Computed values

Ge₂SnMgO₄ [P4mm, No. 99], at p = 6 GPa / rVV10 / volume per atom: 14 A^3/atom
wurtzite InN / GGA-PBE / volume per atom: 16 A^3/atom [experiment: volume = 15.39 Å³/atom (diffraction)]
Si₅Ge₄Sn [R3m, No. 160], at p = 2 GPa / DFT-LDA / volume per atom: 22 A^3/atom
hexagonal-diamond Ge [P63/mmc], at 4.5 GPa / Tersoff (force field) / volume per atom: 21 A^3/atom [experiment: Ge (Fd-3m) at ambient pressure: volume = 22.64 Å³/atom (298 K, diffraction)]
MnPtSb [P42/mmc] / r2SCAN meta-GGA / volume per atom: 21 A^3/atom [experiment: MnPtSb (F-43m): volume = 19.86 Å³/atom (diffraction)]
K4PbCSe [R3m] / PBE+D3(BJ) / volume per atom: 37 A^3/atom
PbCdSe₂ [R3̄m, No. 166], at p = 1 GPa / optB88-vdW / volume per atom: 26 A^3/atom
Pd₂Ni₂SiGe₃ [Pm, No. 6], +3% axial strain in the [100] direction / MACE-MPA-0 (machine-learned potential) / volume per atom: 15 A^3/atom
CdZnS₂ [I4̄2d, No. 122] / GGA-PBE / volume per atom: 23 A^3/atom
Hg₂Zn₅S₆Se [R3m, No. 160] / DFT-LDA / volume per atom: 21 A^3/atom
ZrGeO₄ [P4̄m2, No. 115] / rigid-ion Morse (force field) / volume per atom: 11 A^3/atom [experiment: ZrGeO4 (I41/a): volume = 10.41 Å³/atom (diffraction)]
Ag₅PS₄Cl₂ [Amm2, No. 38], (010) in-plane biaxial strain of +1.6% / DFT-LDA / volume per atom: 20 A^3/atom [experiment: unstrained Ag5PS4Cl2 (Amm2): volume = 21.53 Å³/atom (diffraction)]
HfSiC₂ [P6₃mc, No. 186] / SevenNet-0 (machine-learned potential) / volume per atom: 13 A^3/atom
Zr₃VN [Cmcm, No. 63] / PET-OMat-S (machine-learned potential) / volume per atom: 17 A^3/atom
TiW₂NbC₄ [Pmm2, No. 25], at p = 5 GPa / PET-OMat-S (machine-learned potential) / volume per atom: 11 A^3/atom
IrPdSi₂ [Pmn2₁, No. 31], (001) in-plane biaxial strain of -1.5% / GGA-PBE / volume per atom: 14 A^3/atom
WGeSi [Cmcm, No. 63], -0.8% axial strain in the [100] direction / SCAN / volume per atom: 14 A^3/atom
In₂GaAsSb₂ [Imm2, No. 44] / r2SCAN meta-GGA / volume per atom: 31 A^3/atom
Ti2Pt2SSe7 [P3m1] / GFN1-xTB (tight binding) (remark: doubtful: it relaxed to a cell whose proportions differ from the given one's by over 8%) / volume per atom: 19 A^3/atom
BiTaO2Se2 [Cmmm] / GGA-PBE / volume per atom: 21 A^3/atom
TaNb3As2P2 [Cm], -1% biaxial strain in the (001) plane / r2SCAN meta-GGA / volume per atom: 17 A^3/atom
ZrMoN₂ [P6₃/mmc, No. 194], at p = 4 GPa / GGA-PBEsol / volume per atom: 11 A^3/atom
VO₂ [Fm3̄m, No. 225] / r2SCAN+rVV10 / volume per atom: 9 A^3/atom [experiment: VO2 (P21/c): volume = 9.84 Å³/atom (diffraction)]
YSc₅N₆ [Pmmm, No. 47], (001) in-plane biaxial strain of +0.8% / GGA-PBEsol / volume per atom: 12 A^3/atom